Simulation summary

As measured, GeSe (orthorhombic (GeS-type, Pnma)) has an ionisation energy of 5.47 eV (photoemission). We ran LDA on a 2D sheet of alpha-GeSe (2 ML) and found that its ionization potential is 4.44 eV.
When Na3Sb (P63/mmc) is measured, the band gap is 1.1 eV (hexagonal, n-type photocathode). When hexagonal Na3Sb (space group P6_3/mmc, #194) is calculated with HSE06@PBE, the computed smallest direct gap is 1.019 eV.
When a neutral Bi-on-Se antisite defect in a sheet of Bi2Te2Se (35-atom supercell, elemental reference states) is calculated with SevenNet-l3i5 (machine-learned potential), the defect formation energy is 1.47 eV.
We ran GGA-PBEsol on Ga substituting for Si (next to 6 Mn and 3 Nb) in NbMnSi (space group P-62m) (11.1% Ga) and found that its lattice constant a is 6.384 Å, its lattice constant c is 3.437 Å, its mean distance from the doped site to its 9 nearest neighbours is 2.489 Å and its change in volume per atom is 0.616 %.
We ran PBE+D3 on a neutral missing Cd atom in wurtzite CdSe (36-atom cell, Cd-rich growth conditions) (remark: doubtful: it includes the strain energy of another functional's geometry) and found that its defect formation energy is 3.24 eV.
We ran HSE06@PBE on Al2TeSe (space group R3m) and found that its computed widest gap near the Fermi level is 1.428 eV and its computed gap between filled and empty levels is 1.428 eV.
When LuTlSe2 (space group R-3m) is calculated with LDA, the computed widest gap near the Fermi level is 0.862 eV and the computed gap between filled and empty levels is 0.862 eV.
When a C54 TiSi2(010) slab (space group Fddd, #70) (8.2 Å slab) is calculated with GGA-PBEsol, the surface energy is 2.17 J/m².
We ran GGA-PBEsol on an ordered NbAs0.5P0.5(010) slab (space group Imm2, #44) (3.4 Å slab) and found that its mean distance to the nearest neighbour is 2.430 Å, its distance between the film's outermost nuclei is 4.788 Å and its shortest distance between two atoms is 2.393 Å.
We ran GGA-PBEsol on the (11-20) surface of PtCoO2 (space group R-3m) (7.0 Å film) and found that its surface energy is 1.88 J/m².
We ran GGA-PBEsol on O at the F position in elpasolite Rb2KVF6 (O doping level: 16.7%) and found that its lattice constant a is 8.754 Å, its mean distance from the doped site to its nearest neighbour is 1.645 Å and its change in volume per atom is -1.073 %.
When a neutral missing Hg atom (site 2 of 3) in Cd3Hg3Se2Te4 (space group P3m1, #156) (36 atoms per supercell) is calculated with GGA-PBE, the mean outward shift of the defect site's first shell of neighbours is -0.040 Å and the largest shift of a host atom is 0.176 Å.
When bulk Mo2N (phase not stated) is measured, the band gap is 0 eV (a metal, no gap). When a Mo2N(10-11) slab (space group R-3m, #166) (9.8 Å slab) is calculated with GGA-PBEsol, the computed band gap is 0.00 eV.
When a neutral missing Zr atom in ordered Hf0.25Zr0.5Ti0.25O2 (space group P-42m, #111) (24 atoms per supercell) is calculated with GGA-PBEsol, the mean outward shift of the defect site's first shell of neighbours is 0.203 Å and the largest shift of a host atom is 0.251 Å.
We ran GGA-PBEsol on W substituting for Al (site 3 of 3) in Al3GaO6 (space group R3) (1 in 12) and found that its substitution energy is 6.76 eV.
We ran GGA-PBE on a Pb4SnSe5(11-20) slab (space group R-3m, #166) (6.6 Å slab) and found that its electron affinity is 3.97 eV.
We ran HSE06@PBE on a (110)-oriented surface of sinoite (Si2N2O) (18.8 Å slab) and found that its ionization potential is 7.71 eV.
We ran r²SCAN+D3(BJ) on a 2D sheet of ordered Sb2Se1.5Te1.5 (space group C2/m, #12) (2 ML) and found that its electron affinity is 4.52 eV.
We ran LDA on an AlBNSb(11-20) slab (space group R3m, #160) (8.5 Å slab) and found that its density of states within about 0.2 eV of the Fermi level is 0.117 states/eV per atom.
We ran GGA-PBE on a neutral missing W atom (site 2 of 2) in ordered WGe0.5Si0.5O4 (space group Pmmm, #47) (36 atoms per supercell) and found that its mean outward shift of the defect site's first shell of neighbours is 0.079 Å and its largest shift of a host atom is 0.233 Å.
We ran SCAN on a neutral missing Si atom (10-fold site) in HfTa2Si6 (space group C222, #21) (36 atoms per supercell) and found that its density of states within about 0.4 eV of the Fermi level is 0.298 states/eV per atom.
When Ti4CN (space group Cmmm, #65) is calculated with GGA-PBE, the density of states within about 0.2 eV of the Fermi level is 0.584 states/eV per atom.
When a wurtzite BeO(10-10) slab (space group P6_3mc, #186) (9.3 Å slab) is calculated with PBE0@PBE, the ionization potential is 8.79 eV.
When Sb at the Si position (8-fold site) in LaMg4Si3 (space group P4/mmm, #123) (1 out of 12) is calculated with GGA-PBEsol, the substitution energy is -0.02 eV.